First-principles data

RPBE run on LiCa3OsO6 in R-3c finished: heat of formation = -2.1 eV per atom
vdW-DF2 run on delafossite GaAgO₂ in No. 166 finished: unit cell dimension a = 3.106 angstrom, lattice parameter c = 19.174 angstrom; vs expt.: a = 2.989, c = 18.534 Å (3-layer polytype, powder)
PBE+U run on blue bronze Mo₁₀K₃O₃₀ finished: heat of formation = -2.0 eV per atom
r²SCANh run on antifluorite Mg2Sn in Fm-3m finished: calculated energy gap = 0.5 eV; vs expt.: band gap = 0.33 eV (C1)
revPBE+D3 run on MoI₂ in No. 64 finished: unit cell dimension a = 15.243 angstrom, lattice parameter b = 12.457 angstrom, lattice parameter c = 12.446 angstrom; vs expt.: a = 15.803, b = 12.562, c = 12.562 Å (diffraction, on the paper's own axes)
revPBE run on WB₄ in No. 194 finished: shear modulus (isotropic average) = 207 GPa, aggregate Young's modulus = 501 GPa, ν_iso = 0.210, C11 = 542 GPa, C12 = 115 GPa, C13 = 99.3 GPa
r²SCAN+rVV10 with independent particles and HSE06's gap, where absorption reaches 1 per μm run on orthorhombic SiSe₂, on the r2SCAN+rVV10 structure (remark: by direct transitions alone, 0.82 eV above the indirect gap) finished: calculated optical bandgap = 3.45 eV; vs expt.: SiSe2 (phase not stated): band gap = 2.4 eV
r²SCAN run on SnAu₂K₂S₄ in No. 2 finished: atomic volume = 28 A^3/atom; vs expt.: volume = 26.85 Å³/atom (diffraction)
r²SCANh run on iodargyrite (AgI) finished: atomic volume = 36 A^3/atom; vs expt.: volume = 34.03 Å³/atom (diffraction)
SCAN run on SrHI₃O₉ in No. 14 finished: atomic volume = 15 A^3/atom
optB88-vdW run on Heusler Ru2MnSi in Fm-3m finished: μ_spin(Mn) = 2.94 Bohr magnetons
revPBE+D3 run on NiLiPO₄ in No. 62 (remark: D3 may have made this false) finished: μ_spin(Ni) = 1.56 Bohr magnetons; vs expt.: ordered moment = 2.2 μB (for Ni, give or take 0.2, at 5 K, by neutron diffraction, on a single crystal)